| Formula | Space group | Case | experiment | Functional | Cell volume per atom [Å³/atom] |
|---|---|---|---|---|---|
| rhombohedral BaTiO3 | - | +3% axial strain in the [0001] direction | unstrained BaTiO3 (R3m): volume = 12.83 Å³/atom (diffraction) | PBEsol | 13.1 |
| Sn2SiC3 | #8 | - | - | PBEsol | 16.7 |
| Ti3ReS8 | #187 | - | - | PBE+D3(BJ) | 17.9 |
| HfTiMoN3 | #156 | - | - | PBEsol | 10.2 |
| TiNb4C2N3 | #166 | at 2.5 gigapascals | - | PBEsol | 10.5 |
| CoZnO2 | #156 | non-spin-polarized | - | PBEsol | 10.8 |
| FeAsS | #14 | -0.75% biaxial strain parallel to (001) | unstrained FeAsS (P21/c): volume = 14.62 Å³/atom (diffraction) | PET-OMAD-S (machine-learned potential) | 13.7 |
| MgCdZnO3 | #156 | +2% biaxial strain parallel to (11-20) | - | r2SCAN | 11.0 |
| Ge2N2O | #44 | +3% axial strain in the [010] direction | unstrained Ge2N2O (Cmc21): volume = 13.68 Å³/atom (diffraction) | PBE+D3 | 14.2 |
| rock-salt LaN | Fm-3m | - | volume = 18.50 Å³/atom (diffraction) | MACE-MPA-0 (machine-learned potential) | 18.6 |
| bcc V | - | - | volume = 13.82 Å³/atom (diffraction) | PBEsol | 13.0 |
| Na6GeS | #187 | at 1 gigapascals | - | PBEsol | 24.1 |